Simulation summary

CuLaNi₄ [P6̄m2, No. 187] (+1.5% uniaxial strain parallel to [0001]) was studied in DFT-LDA, where its DOS within ~0.2 eV of EF equals 0.993 states/eV per atom and its maximum site-projected spin moment equals 0.000 μB.

CuO₄SnZn₂ [C2/m, No. 12] was studied in DFT-LDA, where its DOS within ~0.2 eV of EF equals 0.205 states/eV per atom.

Within GGA-PBEsol, CuF₄Ga [Cmmm, No. 65] (pressurized to 1 GPa) (remark: doubtful) is found to have a DOS within ~0.2 eV of EF of 0.250 states/eV per atom.

Within DFT-LDA, PtReSe₄ [P2/m, No. 10] is found to have a DOS within ~0.2 eV of EF of 0.601 states/eV per atom.

Co₂Pd [Immm, No. 71] was studied in PW91, where its DOS within ~0.2 eV of EF equals 1.104 states/eV per atom, its average band velocity magnitude at EF equals 2.887 10⁵ m/s, its DOS spin polarization near EF equals -76.23 % and its maximum site-projected spin moment equals 1.802 μB.

A nanosheet of S₅SeSn₄Te₂ (in-plane strain: +1%, biaxial) was studied in GGA-PBE, where its DOS within ~0.2 eV of EF equals 0.143 states/eV per atom, its energy relative to the unstrained structure equals 1.458 meV per atom and its average in-plane stress σ2D (+ tensile, − compressive) equals 0.689 N/m.

NiAuCu2Sn4 [P3m1] was studied in DFT-LDA, where its DOS within ~0.2 eV of EF equals 0.349 states/eV per atom.

hexagonal Ni2In [P63/mmc] was studied in GGA-PBE (remark: doubtful), where its DOS within ~0.2 eV of EF equals 0.614 states/eV per atom.

Within r2SCAN meta-GGA, Ag2InVO5 [P4mm] (remark: doubtful) is found to have a DOS within ~0.2 eV of EF of 0.208 states/eV per atom.

InFeO3 [P63/mmc] (-3% biaxial strain in the (0001) plane) was studied in GGA-PBEsol, where its DOS within ~0.2 eV of EF equals 0.609 states/eV per atom, its DOS spin polarization near EF equals -82.54 %, its maximum site-projected spin moment equals 2.223 μB, its energy relative to the unstrained structure equals 19.97 meV per atom and its mean in-plane stress (negative in compression) equals -9.872 GPa.

Within GGA-PBE, Ti2AgCu3Al2 [Pm] is found to have a DOS within ~0.2 eV of EF of 0.774 states/eV per atom, a DOS spin polarization near EF of 4.59 % and a maximum site-projected spin moment of 0.093 μB.

Within LDA+SOC, a nanosheet of ordered Hf₀.₅Ti₀.₅Se₂ (remark: doubtful) is found to have a DOS within ~0.2 eV of EF of 0.164 states/eV per atom.

BP (boron phosphide) [P6₃/mmc, No. 194] was studied in r2SCAN meta-GGA, where its DOS within ~0.2 eV of EF equals 0.243 states/eV per atom and its average band velocity magnitude at EF equals 11.04 10⁵ m/s.

GaSbTi₆ [P6̄m2, No. 187] (pressurized to 5 GPa) was studied in DFT-LDA, where its DOS within ~0.2 eV of EF equals 0.989 states/eV per atom.

SnGe7 [R3] was studied in SCAN, where its DOS within ~0.2 eV of EF equals 0.225 states/eV per atom.

Within revPBE, CdIn₂Li [F4̄3m, No. 216] (remark: doubtful) is found to have a DOS within ~0.2 eV of EF of 0.496 states/eV per atom and an average band velocity magnitude at EF of 9.822 10⁵ m/s.

PdPtSi [P-62m] was studied in GGA-PBEsol, where its DOS within ~0.2 eV of EF equals 0.175 states/eV per atom.

Within GGA-PBEsol, Sr2TiMnO6 [P4/mmm] (+2% uniaxial strain along [100]) (remark: not the ground state; doubtful) is found to have a DOS within ~0.2 eV of EF of 0.118 states/eV per atom and a DOS spin polarization near EF of 68.49 %.

Within GGA-PBE, InLaRh [P6̄2m, No. 189] is found to have a DOS within ~0.2 eV of EF of 0.793 states/eV per atom.

Fe₄HfY [F4̄3m, No. 216] (FM ordering) was studied in r2SCAN meta-GGA, where its DOS within ~0.2 eV of EF equals 0.343 states/eV per atom, its DOS spin polarization near EF equals -26.46 % and its maximum site-projected spin moment equals 2.282 μB.

Experimentally, FeO (Fm-3m) has an ordered moment of 4.03 μB (for Fe, for the composition Fe₀.₉₉O, at 8 K, by neutron diffraction, on a powder). rock-salt iron(II) oxide was studied in RPBE, where its DOS within ~0.2 eV of EF equals 0.612 states/eV per atom, its average band velocity magnitude at EF equals 3.113 10⁵ m/s, its DOS spin polarization near EF equals -99.92 % and its maximum site-projected spin moment equals 3.738 μB.

Within DFT-LDA, F₆LiPt [R3̄, No. 148] is found to have a DOS within ~0.2 eV of EF of 0.891 states/eV per atom.

Within DFT-LDA, NbSSe [P6₃mc, No. 186] (pressurized to 1 GPa) is found to have a DOS within ~0.2 eV of EF of 0.968 states/eV per atom.

CeAuSb2 [P4/nmm] was studied in SCAN (remark: doubtful), where its DOS within ~0.2 eV of EF equals 1.147 states/eV per atom and its DOS spin polarization near EF equals 75.50 %.

Ge₂PtZr [Pmn2₁, No. 31] was studied in GGA-PBE, where its DOS within ~0.2 eV of EF equals 0.409 states/eV per atom.

A nanosheet of HfSnTe₈Zr₂ (in-plane strain: -1.6%, biaxial) was studied in GGA-PBEsol (remark: doubtful), where its DOS within ~0.2 eV of EF equals 0.306 states/eV per atom.

Ag2KVF6 [Fm-3m] was studied in GGA-PBE, where its DOS within ~0.2 eV of EF equals 0.798 states/eV per atom, its DOS spin polarization near EF equals 91.16 % and its maximum site-projected spin moment equals 1.582 μB.

Within rev-vdW-DF2, ordered TiS₁.₅Se₀.₅ [P3m1, No. 156] (remark: doubtful) is found to have a DOS within ~0.2 eV of EF of 0.211 states/eV per atom.

Cl₃Na₂ [R3̄c, No. 167] was studied in GGA-PBEsol, where its DOS within ~0.2 eV of EF equals 1.048 states/eV per atom.

Within GGA-PBE, AlLi₂Pb [P4/mmm, No. 123] (remark: doubtful: the k-mesh, or the interpolation on it, may be too coarse) is found to have a DOS within ~0.2 eV of EF of 0.297 states/eV per atom and an average band velocity magnitude at EF of 8.883 10⁵ m/s.

WP [Fm-3m] (at 10 GPa) was studied in GGA-PBE, where its DOS within ~0.2 eV of EF equals 1.033 states/eV per atom and its ΔH relative to the WC structure type equals 843.3 meV per atom.

MgSe₂ [P6₃/mmc, No. 194] was studied in DFT-LDA, where its DOS within ~0.2 eV of EF equals 0.124 states/eV per atom.